Computed values

[HSE] ScPd2Mg2 [P-3m1]: calculated bandgap = 0.00 eV
[PBEsol+DMFT] TaMo [Cmme]: calculated bandgap = 0.00 eV
[HSE12] MnFe2Al2In [I4/mmm] (remark: doubtful: the cell isn't fully relaxed): calculated bandgap = 0.00 eV
[GGA-PBEsol] Al4PAsSb2 [R3m], +2.4% shear strain between [1-100] and [11-20]: calculated bandgap = 0.34 eV
[DD-r²SCANH] PbGe2F6 [C2/m]: calculated bandgap = 5.85 eV
[GGA-PBEsol] ordered Cs1.5Rb0.5Te [P-4m2]: calculated bandgap = 1.79 eV
[LDA] Zn4GaGe [Pmmm]: calculated bandgap = 0.00 eV
[DSH] ordered Mg0.25Zn0.75Se [Pm], on the lattice of MgZn3S4: calculated bandgap = 4.00 eV
[HISS] Au2Zn [Cmc2_1], on the lattice of Au2Al: calculated bandgap = 0.00 eV
[r²SCAN] MgYNi2Ga2 [P-3m1]: calculated bandgap = 0.00 eV
[HSE06+D3(BJ)] NbMo3Se7Te [P3m1], at 4.5 GPa: calculated bandgap = 0.00 eV
[HSE] Sr2GaNbO6 [Fm-3m]: calculated bandgap = 4.86 eV [measured: Sr2GaNbO6 (I4/m): band gap = 3.8 eV (powder, diffuse reflectance)]
[HSE] gallium sesquitelluride [Cm]: calculated bandgap = 0.89 eV [measured: Ga2Te3 (defect zincblende, F-43m): band gap = 1.35 eV]
[HSE03] La4Al2O [I4/mmm]: calculated bandgap = 0.00 eV
[GGA-PBEsol] BeMg3SeTe2S [Cm]: calculated bandgap = 1.38 eV
[LDA] BaLaCuO4 [I4mm]: calculated bandgap = 0.00 eV
[optB88-vdW] CaMg7O8 [P3m1]: calculated bandgap = 3.26 eV
[GGA-PBEsol] BaYbB2O6 [R-3]: calculated bandgap = 0.00 eV
[GGA-PBEsol] Cd4O3S [I-42m], at 12 GPa (remark: doubtful: the gap is so narrow that the bands may be crossed or inverted): calculated bandgap = 0.09 eV
[MN15] AlB2N3 [Imm2]: calculated bandgap = 6.09 eV
[HSE03] MoAl5 [Amm2]: calculated bandgap = 0.00 eV
[r²SCAN50] magnesium germanium nitride [R3m], +1% uniaxial strain along [0001]: calculated bandgap = 4.66 eV [measured: MgGeN2 (Pna21): band gap = 4.28 eV (film, optical transmittance)]
[LDA] Hg2SbI2 [P-1]: calculated bandgap = 0.85 eV
[HSE] ordered Mg0.5Zn0.5O [P3m1], +1.5% uniaxial strain along [0001]: calculated bandgap = 3.48 eV [measured: Mg0.5Zn0.5O (alloy): band gap = 4.5 eV (film)]